First-principles data

Co3NiCu2 (P4mm), -0.5% biaxial strain in the (001) plane | PET-OMat-S (machine-learned potential) | cell volume per atom 11.1 Å3/atom
RhCaCl6 (R-3, no. 148), under +3.38% shear between [0001] and [11-20] | PET-MAD-S 1.6 (machine-learned potential) | elastic strain energy 1.558 meV/atom | shear component of the stress tensor 0.604 GPa
Al2In3As2Sb3 (Cm, no. 8), ε_biax = +2% in the (001) plane, all other strains zero | HSE06 hybrid DFT | computed electronic band gap 0.61 eV
AlNi5 (P4/mmm, no. 123) | HSE06 hybrid DFT (remark: doubtful: the cell isn't fully relaxed) | computed electronic band gap 0.00 eV
TiTaN (P4/nmm, no. 129) | DFT (PBEsol) | cell volume per atom 12.3 Å3/atom
tetragonal CHN, under 1 GPa | HSE06+D3 | lowest Γ-point phonon frequency excluding acoustic modes (imaginary reported as negative) 232.8 cm⁻¹
SrCuSe2 (Cmcm) | vdW-DF-cx | DOS within ~0.2 eV of EF 0.147 states/eV per atom
Ni2SrSiGe (I4mm, no. 107) | TM | DOS within ~0.2 eV of EF 0.638 states/eV per atom
CrCoS2Br2, free-standing 2D crystal, +2% uniaxial strain along the shortest lattice vector | r2SCAN meta-GGA | electron affinity (EA) 5.55 eV
InPt2Y2 (Immm, no. 71) | PET-OMat-S (machine-learned potential) | compression modulus 102 GPa
Mg5Hg2S4Se3 (R3m, no. 160), (11-20) biaxial strain, ε = +3% | DFT (PBEsol) (remark: doubtful: the gap is so narrow that the bands may be crossed or inverted) | computed minimum direct band gap 0.114 eV
Hg2Pb2MgTe5 (Imm2, no. 44) | r2SCAN meta-GGA | cell volume per atom 39.8 Å3/atom
B2NP (Pmma, no. 51) | DFT-LDA (remark: doubtful: it includes the strain energy of another functional's geometry) | formation energy per atom -0.35 eV/atom
CrBiI6 (C2, no. 5) | HSE06 hybrid DFT (remark: doubtful: it includes the strain energy of another functional's geometry) | formation energy per atom -0.67 eV/atom
Nb6AgHg3 (Amm2) | vdW-DF2 (remark: doubtful: it includes the strain energy of another functional's geometry) | formation energy per atom 0.22 eV/atom
Bi2O3 (P-421c), +0.5% biaxial strain in the (001) plane | r2SCAN meta-GGA | lattice constant a 7.890 angstrom | unit cell dimension c 5.616 angstrom | density 8.851 g/cc | mean nearest-neighbour (NN) spacing 2.122 angstrom | shortest bond length from O to its first coordination sphere 2.117 angstrom | longest center-to-vertex distance in the O coordination polyhedron 2.375 angstrom; vs measured: unstrained Bi2O3 (P-421c): a = 7.739, c = 5.636 Å (diffraction); unstrained Bi2O3 (β, tetragonal, P-421c): density = 9.14 g/cm³
Ru2MoAl3 (P4/mmm, no. 123) | r²SCAN+rVV10 | formation energy per atom -0.52 eV/atom
Ni7Si (Fm-3m, no. 225), uniaxially strained by +2.4% along [111], zero transverse strain | r2SCAN meta-GGA | computed electronic band gap 0.00 eV
RhCuAg2Co2 (C2/m, no. 12) | r2SCAN meta-GGA | cell volume per atom 14.0 Å3/atom
Pb6SSe4Te (P3m1, no. 156), (0001) biaxial strain, ε = +1.2% | r2SCAN meta-GGA | elastic strain energy 1.902 meV/atom | average in-plane normal stress (+ tensile, − compressive) 0.858 GPa
Ni6Ru4Co3Fe (Pm, no. 6) | r²SCAN+rVV10 | formation energy per atom 0.16 eV/atom
ZnTe (F-43m, no. 216) | DFT-LDA | effective mass of electrons 0.08 mₑ; vs measured: electron mass = 0.12 m_e (weighted average over directions)
CuMgSSe (R3m, no. 160) | r²SCAN+SOC | DOS within ~0.2 eV of EF 0.613 states/eV per atom
AlCsSe2 (C2/c, no. 15) | DFT (PBEsol) | cell volume per atom 33.2 Å3/atom